Computed values

Compound & Space group & Theory & Average volume per atom [Å³/atom] & measured \\
\hline
perovskite YVO₃ & #62 & HSEsol & 10.9 & volume = 11.14 Å³/atom (diffraction) \\